- titanium ditelluride (C2/m): optB88-vdW volume 28.4 Å³ per atom [expt.: TiTe2 (P-3m1): volume 26.76 Å³/atom (diffraction)]
- Cd2SSe (R3m), neutral S-on-Se antisite (S_Se) (site 2 of 2), 32-atom host supercell, chemical potentials taken from the elemental phases: DFT (r2SCAN) defect formation energy -0.10 eV
- Zn5SeTe4 (R3m), (11-20) slab, 4.2 Å thick: DFT (r2SCAN) mean distance to the nearest neighbour 2.511 Å, distance between the film's outermost nuclei 2.671 Å, shortest distance between two atoms 2.374 Å
- sodium beryllium oxide (Na2Be2O3) (P21/c): DFT (r2SCAN) lattice constant a 4.892 Å, lattice constant b 5.213 Å, lattice constant c 5.320 Å, density 2.982 g/cm³, mean distance to the nearest neighbour 1.796 Å, β of the conventional cell 113.1 °
- PtSeTe (P3m1), (11-20) slab, 9.8 Å thick: PET-MAD-S 1.6 (machine-learned potential) surface energy 0.98 J/m²
- Ba2Sr2HfZr3O12 (P4mm): DFT (PBE) (remark: doubtful) hole mass (harmonic mean over directions) 1.230 m_e
- HfCoNiSi2 (C2/m): DFT (PBEsol) energy of formation -0.82 eV per atom
- chromium(II) selenide (P63/mmc), (11-20) slab, 3.7 Å thick: DFT (PBEsol) (remark: not the ground state) surface energy 0.42 J/m²
- Ga2Al2Sb3As (Fmm2): PET-OMAD-S (machine-learned potential) bulk modulus 54 GPa
- orthorhombic barium chloride, (001) slab, 14.0 Å thick: DFT (PBEsol) surface energy 0.28 J/m²
- PbSnCl4 (Pmn21): PET-OMat-S (machine-learned potential) energy of formation -1.27 eV per atom
- O3-type sodium chromium disulfide, substitutional Br impurity at the S site (Br_S), 1 of 14 replaced: DFT (PBEsol) net spin moment of the cell 22 μB, largest spin moment on one atom 2.816 μB
- M'-YTaO4 (P2/c), N substituting for O (3-fold site), 3.12% N: DFT (r2SCAN) net spin moment of the cell 1 μB, largest spin moment on one atom 0.592 μB
- WVS4 (P-6m2), neutral V-on-W antisite, 24-atom cell: PBE+D3(BJ) density of states within about 0.4 eV of the Fermi level 0.407 states/eV per atom, spin polarisation near the Fermi level -16.23 %, net spin moment of the cell 3.142 μB, largest spin moment on one atom 0.648 μB
- CoCu2 intermetallic (Fm-3m), (110) slab, 7.8 Å thick: DFT (PBE) work function 4.54 eV
- Ga4As3Sb (R3m), substitutional Si impurity at the As site (Si_As) (site 2 of 3), 1 of 12 replaced: DFT (r2SCAN) (remark: doubtful) substitution energy 1.30 eV